Calculations on the (0001) facet of heazlewoodite (Ni3S2) (9.3 Å thick film) with DFT-r2SCAN yield a N(E) within ~0.2 eV of E_F of 0.790 states/eV per atom. With DFT-HSE06, we obtain for a 2D sheet of FeOCl-type BrNTi (2-layer) a calculated lowest direct band-gap energy E_dir of 1.546 eV. Calculations on a 2D sheet of MoS2Se2W (Pm, monoclinic) (2-layer) with r2SCAN+rVV10 (remark: doubtful) yield an electron affinity χ of 5.1 eV. Calculations on C2GeSi2Sn (Imm2, orthorhombic) with PET-OMat-S (machine-learned potential) yield a V/N of 15 A^3/atom. With DFT-PBE, we obtain for Au substituting for Mg (site 1 of 2) in Mg2SnS4 (Pnma) (1 in 8) a substitution energy E_sub of 3.9 eV. Calculations on ScInNb2S4Se4 (Cm) with rev-vdW-DF2 yield a V/N of 23 A^3/atom. With HSE06@PBE, we obtain for a neutral Se antisite on the S site (site 2 of 2) in S2Se3TeZn6 (P3m1, trigonal) (36-atom host supercell) (remark: doubtful) a calculated largest eigenvalue gap in the neighborhood of the Fermi level of 1.264 eV. Calculations on a neutral vacancy on the Ni sublattice in Al2Ni (P-3m1, trigonal) (27-atom host supercell) with DFT-r2SCAN yield a mean radial displacement of the defect's first coordination shell (positive outward) of -0.066 Å and a largest displacement magnitude among host-lattice atoms of 0.068 Å. With revPBE+D3, we obtain for AlAsInSb(11-20) surface (R3m, rhombohedral) (8.6 Å thick film) (remark: doubtful: it includes the strain energy of another functional's geometry) a γ_surf of 0.5 J m-2. With PBE0@PBE, we obtain for GeMgN2(11-20) surface (P3m1, trigonal) (6.4 Å thick film) a calculated lowest direct band-gap energy E_dir of 3.059 eV. When GeMgN2 (Pna21) is measured, the band gap is 4.28 eV (film, optical transmittance). With r2SCAN+rVV10, we obtain for BCTi2(100) surface (P21/m, monoclinic) (13.1 Å thick film) a work function Φ of 3.2 eV. Calculations on a neutral vacancy on the S sublattice (next to 3 Hg and 1 Mg) in HgMgS2 (P3m1, trigonal) (supercell size: 36 atoms, reference: pure elements) with DFT-PBE yield a defect formation energy of 1.4 eV.